DFT results

formula & space group & case & lab value & theory & remark & V/N [Å³ per atom] \\
\hline
AsTe$_{2}$ & P-3m1, #164 & - & - & MACE-MPA-0 (machine-learned potential) & - & 28.8 \\
RhCdSi$_{2}$ & P4/nmm, #129 & - & - & PBEsol & - & 15.7 \\
33R-SiC & R3m & at 4 GPa & SiC (P3m1) at ambient pressure: volume = 10.35 Å³/atom (diffraction) & MEAM (force field) & - & 10.2 \\
Pb$_{5}$MgO$_{6}$ & P4mm, #99 & under 3 GPa pressure & - & r2SCAN+rVV10 & - & 17.2 \\
Gd$_{2}$CN$_{2}$O$_{2}$ & P-3m1, #164 & - & - & r²SCAN & - & 14.5 \\
CsRbF4 & Cmmm & - & - & PBEsol & - & 19.5 \\
GaYZnSe$_{2}$Te$_{2}$ & C2, #5 & - & - & PET-OMat-S (machine-learned potential) & - & 30.0 \\
LuHBrI & P3m1, #156 & - & - & SevenNet-0+D3(BJ) (machine-learned potential) & - & 22.6 \\
3R-TaS2 & R3m & -1% biaxial strain in the (0001) plane & unstrained TaS2 (Fmm2): volume = 35.06 Å³/atom (diffraction) & rev-vdW-DF2 & - & 19.0 \\
tricalcium tungstate & P2$_{1}$/c, #14 & uniaxial strain ∥ [100]: +2.4% & unstrained Ca3WO6 (P21/c): volume = 12.91 Å³/atom (diffraction) & PBEsol & - & 12.9 \\
HgZrSc$_{4}$ & P4/mmm, #123 & - & - & PBEsol & - & 22.5 \\
RuCr$_{4}$ & I4/m, #87 & -1% biaxial strain parallel to (100) & - & r²SCAN & - & 11.6 \\
Ag$_{2}$Au$_{8}$NbTa & P4/mmm, #123 & uniaxial strain ∥ [001]: +0.75% & - & PET-OMat-S (machine-learned potential) & - & 17.9 \\
molybdenum diphosphide & Cmc2$_{1}$, #36 & -0.8% biaxial strain parallel to (001) & - & PBEsol & - & 14.2 \\
GaTlLi$_{2}$Se$_{4}$ & I-42m, #121 & - & - & PET-MAD-S 1.6 (machine-learned potential) & - & 25.0 \\
Ti2FePtCo2Al2 & P-4m2 & - & - & MS-B86bl & doubtful & 13.1 \\
Ca2Cu2PAs & P-6m2 & - & - & r²SCAN & - & 19.2 \\
Cu$_{3}$Sn$_{2}$CaO$_{6}$ & P4mm, #99 & - & - & rev-vdW-DF2 & - & 15.1 \\
SnTi$_{4}$Sb & P-6m2, #187 & - & - & r²SCAN & - & 18.2 \\
molybdenum(IV) selenide & C2/m, #12 & under 1.5 GPa pressure & - & optPBE-vdW & - & 21.1 \\
Pd$_{2}$PtCo & Pmm2, #25 & - & - & EAM (force field) & - & 13.8 \\
AlNi$_{3}$U$_{2}$ & P6$_{3}$/mmc, #194 & uniaxial strain ∥ [11-20]: +1.6% & - & r²SCAN & doubtful & 15.2 \\
Hg$_{5}$PbS$_{6}$ & P3m1, #156 & - & - & PBEsol & doubtful & 26.8 \\
InVO$_{3}$ & P6$_{3}$/mmc, #194 & - & - & r²SCAN & - & 12.3 \\